Calculated properties

* Li2AcInS4 (No. 121): HSE06 theoretical Eg 3.46 eV
* Cr3O8 (No. 12): HSE06 theoretical Eg 2.05 eV
* chalcopyrite magnesium silicon arsenide: GW (G0W0 from r2SCAN) theoretical Eg 2.17 eV; vs measured: band gap = 1.83 eV
* strontium digermanide (No. 186): HSE06 theoretical Eg 0.00 eV